DFT results

Q: What does GGA-PBE give for the cubic FeGaMnPt (110) surface (#216) (4.2-Å-thick slab)?
A: The avg. NN distance rNN is 2.590 Å, the slab thickness between the outermost nuclei is 2.731 Å and the shortest interatomic contact is 2.571 Å.

Measurements on LiNbO2 (P63/mmc) find a volume of 9.66 Å³/atom (diffraction).
Q: What does GGA-PBEsol give for LiNbO2 (P63/mmc)?
A: The average volume per atom is 9.4 Å³/atom.

Task: estimate the GGA-PBEsol result for an Ag(Cu) center in tetragonal Cu2Te2Tl (#139) (1 of 10 replaced).
Answer: electronic DOS in a window of about ±0.4 eV centered on the Fermi energy 0.351 states/eV per atom

Q: What does DFT-LDA give for the (11-20) surface of GaInSb2 (P3m1) (6.6 Å film)?
A: The IP is 5.11 eV.

Task: estimate the rev-vdW-DF2 result for a 2D slab of orthorhombic lead selenide (PbSe) (#63) (N = 4 layers) (remark: doubtful).
Answer: harmonic average of the effective mass of holes over crystal directions 0.178 m_0

Task: estimate the rSCAN result for the tetragonal AsGa3Sb2 (100) surface (#119) (6.3-Å-thick slab) (remark: doubtful: the gap is so narrow that the bands may be crossed or inverted).
Answer: theoretical electronic band gap 0.10 eV

Task: estimate the DFT-LDA result for the trigonal CNbTa (11-20) surface (#156) (6.2-Å-thick slab) (remark: doubtful: it includes the strain energy of another functional's geometry).
Answer: surface formation energy 3.90 J m-2

Q: What does PBEsol+D3(BJ) give for a 2D slab of ordered In0.5Ga0.5O (remark: doubtful)?
A: The electron affinity χ is 6.63 eV.

Task: estimate the SevenNet-l3i5 (machine-learned potential) result for beta-tin nitride.
Answer: elastic modulus C44 31.48 GPa

Task: estimate the revPBE result for monoclinic Mg2Mn3O8 (#12).
Answer: largest on-site spin moment 2.433 μB

Q: What does optB88-vdW give for orthorhombic MoReS4 (#51)?
A: The electronic DOS in a window of about ±0.4 eV centered on the Fermi energy is 0.416 states/eV per atom.

Task: estimate the DFT-LDA result for the (11-20) surface of AlBNSb (R3m) (6.8 Å film).
Answer: electron affinity χ 4.19 eV

Q: What does GGA-PBE give for the orthorhombic CN2Nb3 (010) surface (#71) (8.8-Å-thick slab)?
A: The avg. NN distance rNN is 2.157 Å, the slab thickness between the outermost nuclei is 7.007 Å and the shortest interatomic contact is 2.101 Å.

Q: What does GGA-PBEsol give for a 2D slab of ordered Hf0.75Ti0.25S2?
A: The electron affinity χ is 5.49 eV.

Q: What does DFT-LDA give for the monoclinic CoOsSb4 (110) surface (#10) (8.5-Å-thick slab)?
A: The surface formation energy is 1.16 J m-2.

Task: estimate the r²SCAN result for a sheet of Tl2O (R-3m) (4 layers).
Answer: theoretical electronic band gap 1.00 eV

Task: estimate the GGA-PBE result for the orthorhombic AsGaInSb (100) surface (#25) (19.7-Å-thick slab).
Answer: electron affinity χ 4.37 eV

Q: What does GGA-PBEsol give for a (11-20) slab of hexagonal tantalum phosphide (TaP) (#187) (6.6-Å-thick slab)?
A: The surface formation energy is 2.80 J m-2.

Q: What does DFT-LDA give for the h-Al2Ti (100) surface (9.8-Å-thick slab)?
A: The electronic DOS in a window of about ±0.2 eV centered on the Fermi energy is 0.685 states/eV per atom.

Task: estimate the r²SCAN0 result for a P(Se) center (site 2 of 2) in trigonal SSe2TeW2 (#156) (5.56% P substitution).
Answer: total spin magnetic moment of the cell 1 μB and largest on-site spin moment 0.111 μB

Task: estimate the GGA-PBE result for a (11-20) slab of hexagonal cobalt(II) selenide (CoSe) (#194) (8.9-Å-thick slab).
Answer: electronic DOS in a window of about ±0.4 eV centered on the Fermi energy 0.839 states/eV per atom

Task: estimate the PET-OMAD-S (machine-learned potential) result for triclinic AlGaIn2S6 (#1).
Answer: bulk modulus B 26 GPa

Task: estimate the GGA-PBEsol result for monoclinic InO7ScSi2 (#5).
Answer: cell parameter a 6.571 Å, cell parameter along the b axis 8.582 Å and unit-cell edge length c 4.717 Å

Q: What does MS2 give for a thin film exposing the (110) face of AlIr (about 11 Å thick, with platinum in place of the outermost aluminum)?
A: The electronic DOS in a window of about ±0.2 eV centered on the Fermi energy is 0.526 states/eV per atom.